1. Ti5Ta3C4 (R3m), substitutional scandium on the titanium site (site 1 of 3), 1 out of 20: DFT-PBEsol (remark: doubtful) substitution energy E_sub 0.4 eV
2. Zr4InTe8 (R-3m): DFT-PBEsol density of states within about 0.4 eV of the Fermi energy 0.408 states/eV per atom
3. Na3Ca2TaO6 (Fddd), (0 0 1) facet, film thickness 9.8 Å: optB88-vdW electron affinity χ 1.3 eV
4. c-boron monoarsenide, substitutional indium on the boron site, 1 out of 27: DFT-HSE06 calculated maximum gap around the Fermi energy 1.663 eV, calculated energy separation between the highest filled and lowest empty states 1.663 eV [experiment: undoped BAs (cubic (zinc blende), F-43m): band gap = 1.82 eV (single crystal, 300 K, UV-visible absorption)]
5. MoRhCo2 (P3m1): DFT-PBEsol bulk modulus K 230 GPa
6. Mg4ZnIn5 (P4/mmm), (1 1 0) facet, film thickness 8.9 Å: r²SCAN+SOC (remark: doubtful: it includes the strain energy of another functional's geometry) surface energy γ 0.6 J m⁻²
7. GaAl6BN8 (F-43m), neutral interstitial gallium, vs. pure elements, 32 atoms/cell: DFT-PBEsol formation energy 4.9 eV
8. Mg2SnSiAs4 (I-4), substitutional calcium on the magnesium site (site 2 of 2), 1 out of 10: DFT (LDA) (remark: doubtful: it includes the strain energy of another functional's geometry) substitution energy E_sub -0.5 eV
9. ZnCuO2 (P4/mmm): DFT-r2SCAN density of states within about 0.4 eV of the Fermi energy 0.361 states/eV per atom
10. Y3Ru2Au (P4/mmm), (1 1 0) facet, film thickness 7.2 Å: DFT-r2SCAN density of states within about 0.2 eV of the Fermi energy 1.037 states/eV per atom
11. MgIn2 (I4/mmm): DFT-PBEsol unit-cell parameter a 3.280 angstrom, c 12.98 angstrom
12. Ru3Co2Ni2 (Cm): MACE-MPA-0 (machine-learned potential) formation energy from the elements 0.1 eV per atom